Calculated properties

With vdW-DF-C09, we obtain for ordered BiSbSe1.5Te1.5 in Cm, no. 8 (at 4.5 GPa) (remark: doubtful: the gap is so narrow that the bands may be crossed or inverted) a calculated band gap E_g of 0.09 eV.

Calculations on KLaNbRuO6 in F-43m, no. 216 (-1.5% [111] uniaxial strain) with DFT-PBEsol yield a unit-cell edge length a of 7.876 Å, a density of 6.364 g/cm^3, an average nearest-neighbor distance of 2.120 Å, a shortest bond length from Nb to its first coordination sphere of 1.961 Å, a longest center-to-vertex distance in the Nb coordination polyhedron of 1.966 Å and a ⟨ε_⊥⟩ of 0.565 %.

When Bi2O3 (P-421c) is measured, the volume is 16.91 Å³/atom (diffraction). Calculations on tetragonal beta-bismuth oxide with DFT-r2SCAN yield a volume per atom of 17.3 Å³/atom.

Calculations on Ni4AgCuSn2 in R-3m, no. 166 (+2.25% uniaxial deformation along [0001], cell otherwise fixed) with AM05 yield a density of states within about 0.2 eV of the Fermi energy of 0.534 states/eV per atom.

When TiH2 (Fm-3m) is measured, the volume is 7.25 Å³/atom (diffraction). Calculations on δ-TiH2 in Fm-3m with DFT-PBEsol yield a volume per atom of 7.0 Å³/atom.

Calculations on MgPb4S3Se2 in Cm, no. 8 with PET-OMAD-S (machine-learned potential) yield a wavenumber of the lowest-lying optical phonon at the Brillouin zone centre (negative if imaginary) of 39.04 cm^-1.

Calculations on CuAl3 in Pm-3m, no. 221 with MACE-MPA-0 (machine-learned potential) yield an elastic-constant Debye temperature T_D of 321.9 K.

In experiments on unstrained GaSe (P63/mmc), a = 3.76, c = 15.94 Å (X-ray diffraction). In experiments on unstrained GaSe (hexagonal, P63/mmc), the density is 5.03 g/cm³. With PBE+D3(BJ), we obtain for β-gallium selenide (under biaxial strain of +2% in the (0001) plane) a unit-cell edge length a of 3.847 Å, a unit-cell parameter c of 15.76 Å, a density of 4.890 g/cm^3, an average nearest-neighbor distance of 2.473 Å, a shortest bond length from Ga to its first coordination sphere of 2.448 Å and a longest center-to-vertex distance in the Ga coordination polyhedron of 2.498 Å.

Calculations on Cd2ZnTe3 in Imm2, no. 44 with DFT-r2SCAN yield a calculated band gap E_g of 1.28 eV.

Calculations on δ-titanium nitride (under biaxial strain of +3% in the (001) plane) with DFT-r2SCAN (remark: without LO-TO splitting) yield a highest optical phonon frequency at Γ of 546 cm^-1.

Calculations on TaNbO5 in Pmn21 with SCAN yield an electron effective mass m* of 0.63 m_0.

Experimentally, unstrained FeAsS (P21/c) has a band gap of 0.78 eV. With GW (G0W0@PBE), we obtain for FeAsS (iron arsenic sulfide) in P21/c, no. 14 (under biaxial strain of +2% in the (100) plane) a calculated minimum direct energy gap of 0.844 eV.

With DFT-PBEsol, we obtain for ordered Si0.5Ge0.25Sn0.25 in P3m1, no. 156 ((11-20) biaxial strain, ε_∥ = +2.4%, ε_⊥ = 0) a density of states within about 0.2 eV of the Fermi energy of 0.213 states/eV per atom, an E_strained − E_unstrained of 12.28 meV atom⁻¹ and an average in-plane stress (tensile positive) of 3.387 GPa.

With GFN1-xTB (tight binding), we obtain for δ′-dititanium nitride in I41/amd, no. 141 ((001) biaxial strain, ε_∥ = +3%, ε_⊥ = 0) an E_strained − E_unstrained of 29.11 meV atom⁻¹ and an average in-plane stress (tensile positive) of 11.23 GPa.

With AM05, we obtain for a 2D sheet of HfVS2Se2 a WF of 5.40 eV.

Calculations on a 2D sheet of NbMoSe2Te2 (ε_biax = -3% in plane) with DFT-PBEsol yield a density of states within about 0.2 eV of the Fermi energy of 0.385 states/eV per atom, an E_strained − E_unstrained of 11.91 meV atom⁻¹ and an avg. in-plane σ_2D (tension > 0) of -2.058 N/m.